Bi3Sr5 [P63/mcm, #193] (+1.5% uniaxial strain parallel to [1-100]) was studied in PET-OMAD-S (machine-learned potential), where its cell volume per atom equals 37 A^3/atom.

Within r²SCAN+rVV10, cubic double perovskite WZnSr2O6 is found to have a cell volume per atom of 13 A^3/atom. Experiment gives it a volume of 12.59 Å³/atom (diffraction).

GeSi7 [Pmm2, #25] (at p = 1 GPa) was studied in rSCAN, where its cell volume per atom equals 20 A^3/atom.

SrCaAu4As4 [C2/m] was studied in PBE, where its cell volume per atom equals 23 A^3/atom.